DFT results

LiCrGe2O6 (001) (C2/c), 10.2 Å film; DFT-PBEsol; highest spin magnetic moment among all atomic sites 2.436 μ_B
AuBiTe, (001) film, about 10 Å thick (on the ordered crystal's own axes), with As for the outermost Bi; HISS; calculated band-gap energy 0.00 eV
AgAl6 (11-20) (R-3m), 5.7 Å film; DFT-r2SCAN (remark: doubtful); N(E) within ~0.2 eV of E_F 0.430 states/eV per atom
Ba4IrO6 (R-3c), Sb_Ir center, 1 in 4; SOGGA11; net spin magnetic moment per cell 2 μ_B; highest spin magnetic moment among all atomic sites 0.748 μ_B
SrS, (001) thin film, about 15 Å thick; DFT-PBEsol; E_vac − E_CBM 2.23 eV
ScPdIn2, (001) film, about 11 Å thick (on the ordered crystal's own axes), with Sn for the outermost In; DFT-PBEsol; work function 4.41 eV
Al5AsSb4 (I-4), Bi_Sb center, 1 in 16; r2SCAN+D3(BJ)-ATM; calculated largest E_g near the Fermi energy 1.462 eV; calculated energy gap between occupied and unoccupied states 1.462 eV
Eu2SiS4 (P2_1/m), Si_S⁰ center (site 1 of 3), 28-atom cell, from the pure elements; DFT-r2SCAN; formation energy E_f 3.98 eV
Zr3CuAl3Ge2 (P-62m), neutral Ge vacancy, 27-atom cell, from the pure elements; rev-vdW-DF2 (remark: doubtful: it includes the strain energy of another functional's geometry); formation energy E_f 2.67 eV
PtGaSi (P4/nmm), Pt_Si⁰ center, 24-atom cell, from the pure elements; DFT-r2SCAN; formation energy E_f 0.94 eV
SrMg2I6 (C2/m), sheet, 1 layer; HSE06+D3; mean NN distance 2.964 angstrom; thickness between the outermost atoms 3.611 angstrom; unit cell dimension a 4.325 angstrom; b-axis length 22.90 angstrom
Ba2PtSi (R3m); DFT-r2SCAN; unit cell dimension a 4.364 angstrom; unit-cell edge length c 27.13 angstrom; density ρ 5.543 g/cm³; mean NN distance 2.921 angstrom; shortest interatomic distance 2.519 angstrom
La2MnNiO6 (010) (P2_1/c), 5.4 Å film; DFT-HSE06; magnetization M 0.50 μB per atom
TlCuZrSe3 (110) (Cmcm), 7.4 Å film; DFT-HSE06; surface formation energy 0.35 J/m2
Cu2HgSnS4 (I-42m), Ag_Hg center, 1 in 4; DFT-HSE06; calculated largest E_g near the Fermi energy 0.818 eV; calculated energy gap between occupied and unoccupied states 0.000 eV [measured: undoped Cu2HgSnS4 (I-42m): band gap 0.9 eV (powder, diffuse reflectance)]
CuCrO2 (Cmcm), Pb_Cu center, 1 in 8; DFT-HSE06 (remark: doubtful); calculated largest E_g near the Fermi energy 0.876 eV; net spin magnetic moment per cell 0.000 μ_B; highest spin magnetic moment among all atomic sites 2.831 μ_B [measured: undoped CuCrO2 (R-3m): band gap 3.2 eV]
Pt2Pd (110) (I4/mmm), 7.8 Å film; DFT-r2SCAN; work function 5.46 eV
Mg2Cd2S3Te (R3m), Bi substituting for Te, 1 in 4; r2SCAN+D3(BJ) (remark: doubtful: the moment doesn't fit the electron count, so bands are partly filled on this k-mesh); net spin magnetic moment per cell 0.778 μ_B; highest spin magnetic moment among all atomic sites 0.261 μ_B
Hf2TaS4Se2 (C2/m), two-dimensional (2D) nanosheet, 1 layer; rVV10; work function 5.27 eV
Y5Sc3As2P6 (R-3m); DFT-r2SCAN; G_Hill 62.79 GPa; Young's modulus (Voigt–Reuss–Hill average) 153.0 GPa; elastic stiffness c11 170.3 GPa; elastic stiffness c12 45.33 GPa; elastic stiffness c13 56.41 GPa; elastic stiffness c33 158.7 GPa
Nb4V2C3 (P31m); DFT-PBEsol; softest optical mode frequency at q = 0 (negative if unstable) 166.5 cm-1
GaAl4N5 (110) (I4/m), 13.7 Å film; DFT-r2SCAN; surface formation energy 2.32 J/m2
CaMgC3 (Pmn2_1); DFT-PBEsol; electron band mass 0.58 m₀
Au4Ag3In2 (C2/m); TM; N(E) within ~0.2 eV of E_F 0.295 states/eV per atom
Mg4La2NdAg4 (Immm); DFT-PBEsol; N(E) within ~0.4 eV of E_F 1.284 states/eV per atom; near-E_F spin polarization 41.26 %; highest spin magnetic moment among all atomic sites 3.258 μ_B
Hf2NbC3 (P-3m1); DFT-PBEsol; elastic stiffness c33 517.7 GPa; elastic stiffness c44 222.6 GPa; polycrystalline Poisson's ratio ν (Hill average) 0.199; polycrystalline longitudinal sound velocity 6.929 km s⁻¹; aggregate shear-wave velocity V_S 4.249 km s⁻¹; Debye temperature from elastic wave velocities 613.6 K
eta-Mn3N2 (101) (I4/mmm), 8.2 Å film; PBEsol+DMFT (remark: not the ground state); calculated band-gap energy 0.00 eV
PbCdSe2 (C2/m), In_Pb center (site 1 of 2), 1 in 12; TM (remark: doubtful: it includes the strain energy of another functional's geometry); substitution energy 0.48 eV
Ti2TaSi5Ge (P1); DFT-HSE06; N(E) within ~0.4 eV of E_F 0.241 states/eV per atom; mixing energy relative to Ti2TaGe6 and Ti2TaSi6 in the C222 structure 9.207 meV atom⁻¹
SrIn2Bi (Pmmn); vdW-DF2; N(E) within ~0.2 eV of E_F 0.345 states/eV per atom
Nb7Ru (I4/mmm), (100) surface, 4.6 Å film; DFT-HSE06; work function 4.42 eV
CaB2S4 (Cc); DFT-HSE06; unit cell dimension a 6.492 angstrom; b-axis length 14.71 angstrom; unit-cell edge length c 6.032 angstrom